First-principles data

With B3PW91, we obtain for zinc molybdate [P2/c, no. 13] a computed band-gap energy of 4.0 eV. In the lab, ZnMoO4 (P2/c) shows an optical gap of 3.17 eV (at an unstated temperature, by optical absorption, on a powder of microcrystals).

Calculations on a neutral missing indium atom (next to 1 As and 3 P) in ordered InP0.8As0.2 [I-4, no. 82] (30-atom supercell) with HLE17 (remark: doubtful) yield a total spin moment per cell of 0.998 Bohr magnetons.

With HISS, we obtain for PtNi [C2/m, no. 12] an electronic DOS in a window of about ±0.4 eV centered on the Fermi energy of 0.273 states/eV per atom, a spin polarization around the Fermi energy of -15.80 % and a maximum spin magnetic moment on a single atom of 1.329 Bohr magnetons. Measurements on Ni0.5Pt0.5 (alloy, Fm-3m) find an ordered moment of 0.28 μB (for Ni, magnetic diffuse neutron scattering).

Calculations on a (11-20)-oriented surface of CrVTaC2 [R3m, no. 160] (slab thickness = 5.9 Å) with GGA-PBEsol yield an electronic DOS in a window of about ±0.2 eV centered on the Fermi energy of 0.810 states/eV per atom and a spin polarization around the Fermi energy of 13.88 %.